* HMnOBr (Pmc2₁), on the lattice of HMnOCl: PBEsol highest spin magnetic moment among all atomic sites 4.361 Bohr magnetons
* CsCoCl₃ (P6₃/mmc): SCAN highest spin magnetic moment among all atomic sites 2.635 Bohr magnetons; vs experiment: ordered moment = 3.11 μB (single crystal, for Co, neutron diffraction)